As2Cd (I4122, No. 98) (-0.75% [110] uniaxial strain) was studied in PET-OMat-S (machine-learned potential), where its volume equals 26.5 Å³/atom. Within HSE06 hybrid DFT, BeCdGeS2O2 (C2) is found to have an electron effective mass of 0.27 m_e. Within r2SCAN meta-GGA, ordered MgAl0.75Ga0.25AsO (P1, No. 1) is found to have an electron effective mass of 0.23 m_e. Within r2SCAN meta-GGA, ordered PtGeTe0.5S0.5 (P21, No. 4) (under 10 GPa) (remark: without LO-TO splitting) is found to have a highest zone-center phonon of 330 cm-1. CsO4TaTl2 (Cm, No. 8) was studied in HSE06 hybrid DFT, where its density equals 6.689 g/cm³, its mean distance to the nearest neighbour equals 2.147 Å, its lattice constant a equals 10.86 Å, its lattice constant b equals 6.571 Å, its lattice constant c equals 6.377 Å and its β of the conventional cell equals 120.9 °. Within DFT (PBEsol), Nb4CN3 (Cmm2) is found to have an elastic Debye temperature of 739.5 K. Mg4N2Se (Cmcm, No. 63) was studied in DD-r2SCANH, where its computed smallest direct gap equals 2.587 eV. La6MoO12 (R-3, No. 148) ((10-10)-plane biaxial strain: +1.5%, cell clamped out of plane) was studied in DFT (PBEsol), where its static dielectric constant equals 37.3. Cl4I2K2Te (I4/m, No. 87) was studied in r2SCAN meta-GGA, where its lowest optical phonon at the zone centre (negative if imaginary) equals 28.70 cm⁻¹, its mean electronic relative permittivity equals 3.618, its long-wavelength refractive index (mean over directions) equals 1.902 and its birefringence (extraordinary less ordinary index) equals 0.288. Ag5Sr (P6/mmm, No. 191) (+1.5% biaxial strain parallel to (11-20)) was studied in SCAN+rVV10, where its density of states within about 0.2 eV of the Fermi level equals 0.377 states/eV per atom, its energy relative to the unstrained cell equals 2.430 meV/atom and its mean in-plane stress, positive in tension equals 1.548 GPa. NiPd2Ti6W3 (Immm, No. 71) was studied in r2SCAN meta-GGA, where its density equals 10.13 g/cm³, its mean distance to the nearest neighbour equals 2.675 Å, its lattice constant a equals 4.410 Å, its lattice constant b equals 6.240 Å, its lattice constant c equals 13.22 Å and its mean distance from Ni to its 8 nearest neighbours equals 2.670 Å. Cl2PZn2 (C2/m, No. 12) was studied in MACE-MPA-0 (machine-learned potential), where its shear modulus (Hill average) equals 13.20 GPa, its Young's modulus (Hill average) equals 34.95 GPa, its Poisson's ratio (Hill average) equals 0.324, its longitudinal speed of sound in a polycrystal equals 3.753 km/s, its transverse speed of sound in a polycrystal equals 1.917 km/s and its elastic Debye temperature equals 229.9 K. Cs2Hg3Zr2S8 (P-1) was studied in MACE-MPA-0+D3(BJ) (machine-learned potential), where its formation energy equals -0.97 eV/atom. Within r2SCAN meta-GGA, ordered PbS0.5Se0.5 (R-3m, No. 166) is found to have a lattice constant a of 4.296 Å, a lattice constant c of 21.04 Å, a density of 7.782 g/cm³ and a mean distance to the nearest neighbour of 3.019 Å. B2 MnNi was studied in HSE12, where its magnetic moment equals 2.50 μB/atom. Nb6RhAu (Pm-3) was studied in DFT (PBEsol), where its resistivity at 300 K equals 110.2 μΩ cm. N2NbV (Imm2, No. 44) (+2.4% [001] uniaxial strain) was studied in vdW-DF-cx, where its density of states within about 0.2 eV of the Fermi level equals 0.154 states/eV per atom and its mean Fermi velocity equals 2.696 10⁵ m/s. MnPt5 (P4/mmm) was studied in DFT (PBEsol) (remark: not the ground state), where its transverse speed of sound in a polycrystal equals 1.987 km/s and its elastic Debye temperature equals 271.9 K. Rh was studied in r2SCAN meta-GGA, where its highest zone-centre vibration of the computed cell equals 231.1 cm⁻¹, its Poisson's ratio (Hill average) equals 0.260, its longitudinal speed of sound in a polycrystal equals 6.348 km/s, its transverse speed of sound in a polycrystal equals 3.618 km/s and its elastic Debye temperature equals 499.5 K. When it is measured, the Poisson's ratio is 0.26 (fcc, 293 K), the longitudinal speed of sound is 6.194 km/s (298 K), the transverse speed of sound is 3.64 km/s (polycrystal) and the Debye temperature is 480 K (compiled low-temperature limit). Within DFT (PBEsol), AgAlAu2 (R-3m, No. 166) (remark: without LO-TO splitting) is found to have a highest zone-center phonon of 322 cm-1. Cr5Pb (Cmmm, No. 65) was studied in MACE-MPA-0 (machine-learned potential), where its lowest optical phonon at the zone centre (negative if imaginary) equals 69.17 cm⁻¹. H6KMgRh (F-43m, No. 216) was studied in r2SCAN+SOC (remark: doubtful), where its hole mass (harmonic mean over directions) equals 2.376 m_e. Mg2P2Sr (I4/mmm, No. 139) was studied in r2SCAN meta-GGA, where its lowest optical phonon at the zone centre (negative if imaginary) equals 46.87 cm⁻¹. Cu2MgSe2SiTe2 (C2, No. 5) was studied in DFT (PBEsol), where its hole mass (harmonic mean over directions) equals 0.274 m_e. Within HSE06 hybrid DFT, F3KLi2 (Immm, No. 71) (-1.6% biaxial strain parallel to (010)) is found to have a computed band gap of 9.49 eV. Within rMGGAC, ordered CuS0.25Se0.25Te0.5 (P3m1, No. 156) is found to have a density of states within about 0.2 eV of the Fermi level of 0.734 states/eV per atom. Within r2SCAN meta-GGA, ordered Hg0.5Mg0.5C2N2S2 (I-4, No. 82) (remark: without LO-TO splitting) is found to have a highest zone-center phonon of 2202 cm-1. Sr2Ca4GeO8 (I4/mmm) was studied in DFT (PBEsol), where its formation energy equals -2.70 eV/atom. Within r2SCAN+D4, ordered Ga0.75Al0.25P (I-42m, No. 121) is found to have a highest zone-centre vibration of the computed cell of 451.4 cm⁻¹. Within PET-OMat-S+D3(BJ) (machine-learned potential), InGaTe2 (P3m1) (+1.2% biaxial strain in the (0001) plane) (remark: without LO-TO splitting) is found to have a highest zone-center phonon of 236 cm-1. Within rev-vdW-DF2, FeCo4Ge3 (P4/mmm) (remark: doubtful: it includes the strain energy of another functional's geometry) is found to have a formation energy of -0.04 eV/atom. BTiZn (P-3m1, No. 164) was studied in r2SCAN meta-GGA, where its density equals 5.537 g/cm³, its mean distance to the nearest neighbour equals 2.250 Å, its lattice constant a equals 2.986 Å, its lattice constant c equals 9.636 Å and its mean distance from the Zn site to its 12 nearest neighbours equals 2.870 Å.